Computed values

MnNi2As (P4/mmm) (-2.4% equibiaxial strain in (001), other strain components zero) was studied in DFT-PBEsol, where its average distance from each atom to its closest neighbor equals 2.464 angstrom, its minimum distance from Ni to its nearest neighbors equals 2.464 angstrom and its longest Ni–X distance (X = first-shell neighbor) equals 2.519 angstrom.
Within DFT (r2SCAN), In2AlP2As (I4/mmm) is found to have a bulk modulus B0 of 86 GPa.
Ga6P4SbAs (C222) (on the lattice of In6P4SbAs) was studied in vdW-DF-C09, where its computed band gap Eg equals 0.00 eV.
NaYSSe (R3m) (+1.5% shear deformation between [0001] and [1-100]) was studied in DFT (r2SCAN), where its median photon energy hν for optical transitions equals 6.248 eV, its strain energy Es equals 0.430 meV atom⁻¹ and its tangential stress equals 0.399 GPa.
NdAs2O4Cl (P4/mmm) was studied in PBEsol+SOC, where its net spin moment equals 0.35 Bohr magnetons per atom.
Within MS-B86bl, Ca2Au2Ga3Al (Cm) (+3.6% uniaxial strain along [100]) is found to have a computed band gap Eg of 0.00 eV.
Li2NbF6 (P-31m) was studied in PET-OMAD-S (machine-learned potential), where its average volume per atom equals 10.8 Å³ per atom. When it is measured, the volume is 10.95 Å³/atom (diffraction).
Within r2SCAN+rVV10, GaSbSe (Cm) (at a pressure of 4 GPa) is found to have an a-axis lattice constant of 14.73 angstrom, a length of lattice vector b of 3.823 angstrom, a unit cell dimension c of 6.078 angstrom, a volumetric mass density of 5.726 g/cm³, an average distance from each atom to its closest neighbor of 2.475 angstrom and a minimum distance from Se to its nearest neighbors of 2.406 angstrom.
Within hybrid DFT (HSE06), Cu4In3Bi (C2/m) is found to have a computed band gap Eg of 0.00 eV.
Within BLYP+SOC, V2MoO6 (P-31m) is found to have a density of states within about 0.2 eV of the Fermi energy of 0.426 states/eV per atom, a maximum site-projected spin moment of 1.352 μ_B and a largest absolute orbital contribution to an atom's magnetic moment of 0.059 μ_B.
Within DFT (r2SCAN), Rb2SnBrI3 (I4mm) is found to have a heat of formation of -1.37 eV atom⁻¹.
K4NaLiB2P4 (Cm) (at a pressure of 3 GPa) was studied in r2SCANh, where its computed Eg (direct) equals 2.826 eV and its median photon energy hν for optical transitions equals 5.415 eV.